First-principles data

formula  symmetry  system  functional  volume [Å³/atom]  experimental value
Pb₃CdTe₂S₂  Pmmm  -  AM05  28.7  -
NbCu  P6₃/mmc  -  HSE06  16.3  -
A15 V₃Si  -  uniaxial strain ∥ [110]: -3%  r²SCAN+D3(BJ)-ATM  12.6  unstrained V3Si (Pm-3n): volume = 13.24 Å³/atom (diffraction)
Hg3S2Se  Pmn21  -  r²SCAN  27.2  -